Ge3SiO8 (Cmmm), +3% biaxial strain in the (001) plane | GW (G0W0@PBE) | calculated direct band gap 4.131 eV
InSbSe2Te (R3m), on the lattice of BiSbSe2Te | GW (G0W0@PBE) | calculated direct band gap 1.248 eV
tetragonal PbTiO3 (P4mm), -3.6% biaxial strain in the (110) plane | HSE06 | calculated direct band gap 3.819 eV
ordered Mg0.75Zn0.25O (Imm2, No. 44), uniaxially strained by +2% along [100], zero transverse strain | HSE06@PBE | calculated direct band gap 4.208 eV
GaScO3 (R3c) | PBE | calculated direct band gap 3.605 eV
Pb2WO5 (C2/m) | HSE06@PBE | calculated direct band gap 4.329 eV [observed: Pb2WO5 (C2/c): band gap = 3.4 eV (powder, UV/Vis reflectance edge)]
Hf3SnO8 (P-4m2, No. 115) | PBEsol | calculated direct band gap 2.634 eV
Hf2TiGeO8 (P2, No. 3), uniaxially strained by +1.5% along [001] | PBEsol+U | calculated direct band gap 3.374 eV
ZnO, (0001) plane strained biaxially by +0.75% | PBE | calculated direct band gap 0.723 eV [observed: unstrained ZnO (P63mc): band gap = 3.2 eV (300 K)]
B3Sb2As (Imm2, No. 44), (001) plane strained biaxially by +0.75% | TASK | calculated direct band gap 1.647 eV
Ag6GeCrS8 (Pm, No. 6) | r²SCAN+rVV10 | calculated direct band gap 0.625 eV
ordered Hg0.5Zn0.5Se (P3m1, No. 156), biaxially strained by +1.6% in the (10-10) plane, cell otherwise fixed | TPSS (remark: doubtful: the gap is so narrow that the bands may be crossed or inverted) | calculated direct band gap 0.035 eV
GeSc2TiO6 (R3, No. 146) | HSEsol | calculated direct band gap 2.745 eV
LiCH3O3 (Pna21), at 1 GPa | PBE | calculated direct band gap 5.301 eV
GaSb | PBE0 | calculated direct band gap 0.943 eV [observed: band gap = 0.72 eV (sphalerite, at Γ)]
Sb2Se3 (C2/c, No. 15), pressure: 2 GPa | r²SCAN+rVV10 | calculated direct band gap 0.614 eV [observed: Sb2Se3 (Pnma) at ambient pressure: smallest direct gap = 1.22 eV]
rhombohedral CsGeCl3 (R3m, No. 160), in the unit cell of CsGeBr3 | PBEsol | calculated direct band gap 2.020 eV
InScN2 (P3m1), at 3 GPa | HSE06 | calculated direct band gap 2.608 eV
ordered In0.25Ga0.75N (P3m1, No. 156), (0001) plane strained biaxially by -0.5% | PBE0@PBE | calculated direct band gap 2.274 eV [observed: In0.25Ga0.75N (alloy, P63mc): band gap = 2.55 eV (film, 105 nm, 295 K, optical transmission)]
Se (P3121) | HSE06@PBE | calculated direct band gap 1.076 eV [observed: smallest direct gap = 1.95 eV (at an unstated temperature)]
2H-MoTe2 (P63/mmc), +1.5% uniaxial strain along [11-20], other dimensions held | rev-vdW-DF2 | calculated direct band gap 0.946 eV [observed: unstrained MoTe2 (P63/mmc): smallest direct gap = 1.03 eV (room-temperature photoluminescence)]
hexagonal La2O3, (0001) plane strained biaxially by +3% | GW (G0W0@PBE) | calculated direct band gap 5.669 eV [observed: La2O3 (C-form, Ia-3): optical gap = 5.6 eV (film, onset of strong absorption, UV absorption edge)]
AlBAs2 (P-4m2, No. 115) | GW (G0W0@PBE) | calculated direct band gap 1.385 eV
Al3P2As (P3m1, No. 156), in the unit cell of Ga3P2As | r2SCAN | calculated direct band gap 2.917 eV